With r2SCAN, we obtain for Sr₃CuPtO₆ (space group C2/c) (remark: doubtful: it includes the strain energy of another functional's geometry) a formation energy per atom of -2.12 eV atom⁻¹. Calculations on BiI (space group Pm3̄m) with LDA yield a calculated VBM–CBM gap of 0.00 eV. Experiment gives BiI (C2/m) a band gap of 0.17 eV (roughly, a direct gap, at 80 K, by angle-resolved photoemission, on a single crystal). Calculations on C₁₂H₈N₂Se₄ (space group P1̄) with r2SCAN+D3(BJ)-ATM yield a directionally averaged hole effective mass (harmonic mean) of 1.846 m_e. With HSE06, we obtain for Zr₆PtSn (space group Pm3̄) (remark: doubtful: it includes the strain energy of another functional's geometry) a formation energy per atom of -0.51 eV atom⁻¹. Calculations on Cu₂NiSn (space group P4/mmm) (-1.5% uniaxial strain parallel to [110]) with PBEsol+DMFT yield a calculated VBM–CBM gap of 0.00 eV. Calculations on La₂YScO₆ (space group P6̄m2) (-3% uniaxial strain parallel to [0001]) with r2SCAN yield a calculated VBM–CBM gap of 2.11 eV. Calculations on MoPd₇ (space group I4/mmm) (-2.25% isotropic strain within the (100) plane) with PBEsol yield a volume of 14.3 Å³ per atom. With r2SCAN, we obtain for ordered NbGa₀.₇₅Al₀.₂₅ (space group Pmm2) an average DOS within approximately ±0.2 eV of the Fermi level of 0.261 states/eV per atom, an isotropic shear modulus μ (Hill approximation) of 78.75 GPa, an E_VRH of 203.7 GPa, a Poisson's ratio (Hill) of 0.293, a polycrystalline longitudinal sound velocity of 5.940 km s⁻¹ and a transverse sound velocity vt of the polycrystalline aggregate of 3.213 km s⁻¹. Calculations on Cs₃K₂AgSb₂ (space group R3̄m) (-3.6% isotropic strain within the (101̄0) plane) with HSE06 yield a volume of 40.5 Å³ per atom. With r2SCAN, we obtain for RbCdCO₃H (space group P6̄m2) a conduction-band effective mass of 0.36 m_e. Calculations on lacunar spinel Nb₄GaS₈ (under an applied pressure of 4 GPa) with MACE-MPA-0 (machine-learned potential) yield a volume of 18.9 Å³ per atom. When Nb4GaS8 (F-43m) at ambient pressure is measured, the volume is 19.14 Å³/atom (293 K, diffraction). With r2SCAN, we obtain for Ir2Rh3Ag (space group P3m1) a volume of 14.5 Å³ per atom. Calculations on C₄H₁₀Se (space group P2₁) (under an applied pressure of 3 GPa) with rVV10 yield a volume of 7.8 Å³ per atom. Calculations on InSb (space group Pmna) (-3% uniaxial strain parallel to [001]) with r2SCAN yield a longest Sb bond length in the first coordination shell of 3.176 Å and an avg. transverse strain εT of 0.870 %. Calculations on ordered Ti₂Mo₀.₅W₀.₅SeTe₅ (space group Cm) (-1% uniaxial strain parallel to [010]) with HSE06 yield a calculated VBM–CBM gap of 0.00 eV. With r2SCAN+D3(BJ), we obtain for GeCl2F3I (space group Cmce) (remark: doubtful) a conduction-band effective mass of 0.98 m_e. With optB88-vdW, we obtain for Ni₂ZrSnO₆ (space group R3) (alternating spin-up and spin-down (0001) planes) a calculated direct gap Eg,dir of 1.276 eV. With PET-OMAD-S+D3(BJ) (machine-learned potential), we obtain for TiZr₂S₅Se (space group Cm) (ε_biax = -2.25% in the (001) plane, all other strains zero) an elastic strain energy of 7.850 meV/atom and an average in-plane normal stress (+ tensile, − compressive) of -3.033 GPa. With optB88-vdW, we obtain for V3Cr3Ge2 (space group R32) (-1.6% biaxial strain in the (0001) plane) an average DOS within approximately ±0.2 eV of the Fermi level of 0.495 states/eV per atom. Calculations on ScGa (space group Pnma) with vdW-DF-cx yield an average DOS within approximately ±0.2 eV of the Fermi level of 0.807 states/eV per atom. With vdW-DF3-opt2, we obtain for Ag2ZnSiS2Se2 (space group C2) (remark: doubtful: it includes the strain energy of another functional's geometry) a formation energy per atom of -0.42 eV atom⁻¹. Calculations on ordered In₀.₂₅Al₀.₇₅Sb₀.₆₂₅As₀.₃₇₅ (space group P3m1) (-1.5% isotropic strain within the (0001) plane) with PBEsol yield an elastic strain energy of 4.796 meV/atom and an average in-plane normal stress (+ tensile, − compressive) of -1.846 GPa. With PET-OMAD-S (machine-learned potential), we obtain for MgAg₂TeSe₄ (space group Imma) (ordered Imma structure with 46% unlike-atom pairs) a volume of 21.6 Å³ per atom. With PET-OMat-S (machine-learned potential), we obtain for Ni₅Ag₄ (space group I4/mmm) a formation energy per atom of 0.23 eV atom⁻¹.